DFT results

Pb4MnSe2Te3 [I4mm], -1.2% biaxial strain in the (001) plane
functional: DFT (PBEsol)
remark: not the ground state
cell volume per atom: 28.9 Å3/atom

La3SnC2 [I4/mmm]
functional: AM05
cell volume per atom: 24.2 Å3/atom

Zn2SbTi3O8 [R-3m, #166]
functional: DFT (PBEsol)
cell volume per atom: 11.4 Å3/atom

Ga2AgCuW4 [Pm, #6], +3% (001) biaxial strain
functional: DFT (PBEsol)
cell volume per atom: 15.7 Å3/atom

AlLaH6 [R-3m, #166]
functional: TM
cell volume per atom: 9.1 Å3/atom

niobium diselenide (NbSe2) [P63/mmc, #194], [1-100] axis strained uniaxially by -3%
functional: r²SCAN+D3(BJ)
cell volume per atom: 21.3 Å3/atom
observed: unstrained NbSe2 (P-6m2): volume 22.24 Å³/atom (diffraction)

Ir6TiZr [Fm-3m, #225], [001] axis strained uniaxially by +1.6%
functional: TM
cell volume per atom: 14.8 Å3/atom

Mo5CrTa6 [Immm, #71], +1.5% (010) biaxial strain
functional: r2SCAN meta-GGA
cell volume per atom: 16.6 Å3/atom

Rh2CrTe4 [C2/m, #12], -3% (100) biaxial strain
functional: SevenNet-0 (machine-learned potential)
cell volume per atom: 22.9 Å3/atom

AlZnPSe [R3m, #160]
functional: optPBE-vdW
cell volume per atom: 22.3 Å3/atom

PdCo2TiSi5 [P3m1, #156]
functional: PET-OMat-S (machine-learned potential)
cell volume per atom: 14.3 Å3/atom

MoZrSi [I4/mmm, #139]
functional: TM
cell volume per atom: 17.0 Å3/atom